At the PBE+D3(BJ) level, a neutral Cu interstitial in ordered WS1.5Se0.5 (space group P3m1) (under +1% of biaxial strain in the (0001) plane, 24-atom cell, from the pure elements) shows a defect formation energy of 2.02 eV. According to DFT (PBEsol), Al1 Ga4 In1 O12 Sc2 (space group P1) has a directionally averaged hole effective mass (harmonic mean) of 5.096 m_0, a G_Hill of 54.86 GPa, a Hill Young's modulus EH of 146.9 GPa, a highest phonon frequency at q = 0 for the cell used in the calculation of 748.7 1/cm and a ΔE_mix vs. P1 Ga2ScAlO6 and P1 Ga2ScInO6 of -16.50 meV per atom. As measured, ZrO2 (P21/c) has a band gap of 5.5 eV. At the DFT (PBE) level, monoclinic ZrO2 (space group P21/c) shows a calculated band gap Eg of 3.67 eV. According to rSCAN, a neutral vacant Pd site in Heusler LiPd2Ge (space group Fm-3m) (32-atom cell, from the pure elements) (remark: doubtful: it includes the strain energy of another functional's geometry) has a defect formation energy of 0.69 eV. As measured, undoped SiC (4H polytype, P63mc) has a band gap of 3.26 eV. According to DFT (PBE), a P atom occupying a Si lattice site (site 2 of 2) in 4H-silicon carbide (under +1.2% of biaxial strain in the (0001) plane, 1 in 16) has a calculated largest gap near EF of 1.793 eV and a calculated ε(lowest unoccupied) − ε(highest occupied) of 0.000 eV. At the DFT (PBE) level, Ge1 Pt1 Si1 Ti1 (space group Pmn21) shows an a-axis length of 3.659 Å, a b-axis length of 5.642 Å, a c lattice constant of 6.311 Å, a crystallographic density Dx of 8.760 g cm⁻³, an average nearest-neighbor distance ⟨dNN⟩ of 2.547 Å and a minimum atomic pair distance r_min of 2.505 Å. At the mBJ level, a C atom occupying a N lattice site in ordered Ga0.25Al0.75N (space group P-43m) (25% C) shows a total spin moment ms of the cell of 1 μ_B and a maximum site-projected spin moment of 0.340 μ_B. As measured, SiO2 (phase not stated) has an electron affinity of 0.9 eV. At the r²SCAN+D4 level, the (001) surface of stishovite (SiO2) (space group P42/mnm) (8.1 Å film) shows a conduction band minimum below the vacuum level of 4.05 eV. According to optB88-vdW, the (001) surface of ZrGeO4 (space group I41/a) (10.7 Å film) has an E_vac − E_VBM of 7.57 eV. At the DFT (LDA) level, P substituting for Si in diamond cubic Si (space group Fd-3m) (1 in 54) (remark: doubtful: it includes the strain energy of another functional's geometry) shows a substitution energy of 0.12 eV. In experiments on GeSe (orthorhombic (GeS-type, Pnma)), the ionisation energy is 5.47 eV (photoemission). According to DFT (LDA), the (11-20) surface of rhombohedral GeSe (space group R3m) (15.7 Å film) has an E_vac − E_VBM of 4.98 eV. At the DFT (LDA) level, a (10-11) slab of tellurium-I (14.8 Å film) shows a surface formation energy of 0.42 J m⁻². According to DFT (PBEsol), a (001) slab of zirconium gallium hydride (ZrGaH3) (space group Cmcm) (5.5 Å film) has an electron work function of 4.28 eV. Experimentally, Cu (Fm-3m) has a mean surface energy of 1.75 J/m² (in ultra high vacuum or helium). At the DFT (PBE) level, a (111) slab of copper (Cu) (space group Fm-3m) (10.3 Å film) (remark: doubtful: it includes the strain energy of another functional's geometry) shows a surface formation energy of 1.26 J m⁻². According to DFT (LDA), the (100) surface of NbMoAs2 (space group Imm2) (5.0 Å film) has an average nearest-neighbor distance ⟨dNN⟩ of 2.483 Å, a slab thickness d between the centres of the outermost atoms of 3.942 Å and a minimum atomic pair distance r_min of 2.233 Å. At the PBE+D3(BJ) level, SnGeSe4 (space group P2/m) (remark: doubtful) shows a density of states N(E) averaged over approximately EF ± 0.2 eV of 0.134 states/eV per atom.